First-principles data

compound; symmetry; functional; V/N [A^3/atom]; lab value
ZrTiN2; P4/mmm; PBE; 11.0; -
Ge2HfSi2Ti3; Fmmm, no. 69; PBE; 16.2; -
rock-salt ScN; Fm-3m; PBE; 11.5; volume = 11.46 Å³/atom (diffraction)
inverse perovskite OSnSr3; -; MACE-MPA-0 (machine-learned potential); 27.5; -
Bi2InSbTe6; Cm, no. 8; r2SCAN+D3(BJ); 33.6; -
AsSb3; R-3m, no. 166; PBE; 30.0; -
tantalum phosphide (TaP); I41md, no. 109; r2SCAN+D3(BJ); 15.5; -
WZ aluminum arsenide; -; GFN1-xTB (tight binding); 21.7; AlAs (F-43m): volume = 22.67 Å³/atom (diffraction)
ordered PbTe0.5S0.5; P4/mmm, no. 123; r2SCAN; 30.9; -
CuPt-ordered In0.5Al0.5P; R3m, no. 160; PET-OMAD-S (machine-learned potential); 22.8; -
BaLaO6RuSr; R3, no. 146; MACE-MPA-0 (machine-learned potential); 15.7; -
anti-ThCr2Si2-type BiGd2O2; -; PBEsol; 20.2; -
Cu2S2Se2SnZn; P1, no. 1; PET-OMAD-S+D3(BJ) (machine-learned potential); 20.2; -
Sn4Si3GeO16; Immm; rigid-ion Morse (force field); 10.2; -
Ca2SeS; P4/mmm; vdW-DF-cx; 24.3; -
SrAlSiH; P3m1; PBEsol; 18.4; -
CoNiSi; Pnma, no. 62; PBEsol; 10.4; -
orthorhombic Ag3Sn; -; PBEsol; 18.2; volume = 18.49 Å³/atom (diffraction)
GeS2Se2Sn; Pm, no. 6; PBE+D3(BJ); 22.3; -
C49-titanium disilicide; -; PET-MAD-S 1.6 (machine-learned potential); 14.1; TiSi2 (Fddd): volume = 14.14 Å³/atom (diffraction)
Al4AsNP2; Pm, no. 6; PET-OMat-S (machine-learned potential); 18.5; -
1T-PtSSe; -; PBE+D3(BJ); 18.4; -
CaO6PbTi2; I-42m, no. 121; r2SCAN; 11.8; -
ordered AlAs0.75P0.25; Pm-3m, no. 221; PBEsol; 17.6; -